Simulation summary

Pd2In3 [P-3m1] by WC (remark: doubtful: it includes the strain energy of another functional's geometry) -> formation enthalpy -0.5 eV per atom [lab value: formation enthalpy = -276.1 kJ/mol, or -0.5724 eV/atom (powder, 320 K, tin solution calorimetry)]
Ir₂BiO₆ [P3̄1m, No. 162] by r2SCAN meta-GGA (remark: not the ground state) -> formation enthalpy -0.9 eV per atom